Calculated properties

PET-OMat-S (machine-learned potential) run on L12-ordered CoPt₃, biaxial ε_∥ = +2%, (110) plane finished: volume = 15.0 Å^3/atom [experimental value: unstrained CoPt3 (Pm-3m): volume 14.06 Å³/atom (diffraction)]
vdW-DF3-opt2 run on MgAu₅Zn₂ (I4/mmm) finished: volume = 16.5 Å^3/atom
r²SCAN+D3(BJ) run on C₁₀H₂I₂O₂S₂ (P2₁/c) finished: volume = 16.2 Å^3/atom [experimental value: volume 16.37 Å³/atom (93 K, diffraction)]
MACE-MPA-0+D3(BJ) (machine-learned potential) run on Na₃VTe₄ (R3m), at a pressure of 6 GPa finished: volume = 23.7 Å^3/atom
DFT (PBEsol) run on NaLaRu₂O₆ (P4/mmm) (remark: doubtful) finished: volume = 11.7 Å^3/atom
DFT (PBEsol) run on HfGeO₄ (P4̄m2) finished: volume = 10.4 Å^3/atom [experimental value: HfGeO4 (I41/a): volume 10.34 Å³/atom (diffraction)]
optB88-vdW run on BaCuZnGe₂ (I4̄m2) finished: volume = 21.2 Å^3/atom
hybrid DFT (HSE06) run on MgZn5Se2Te4 (P3m1), -2.4% biaxial strain in the (0001) plane finished: volume = 26.8 Å^3/atom
SevenNet-l3i5+D3(BJ) (machine-learned potential) run on rock-salt CdS, biaxial ε_∥ = -3%, (110) plane finished: volume = 19.4 Å^3/atom [experimental value: unstrained CdS (F-43m): volume 24.81 Å³/atom (diffraction)]
SevenNet-l3i5 (machine-learned potential) run on SrGeF (R3̄m) finished: volume = 21.8 Å^3/atom
TM run on Hf₄AuCdC₂ (P6̄m2) finished: volume = 16.6 Å^3/atom
r²SCAN+rVV10 run on SnSiTe₃ (P3̄1m), biaxial ε_∥ = +0.75%, (0001) plane finished: volume = 31.8 Å^3/atom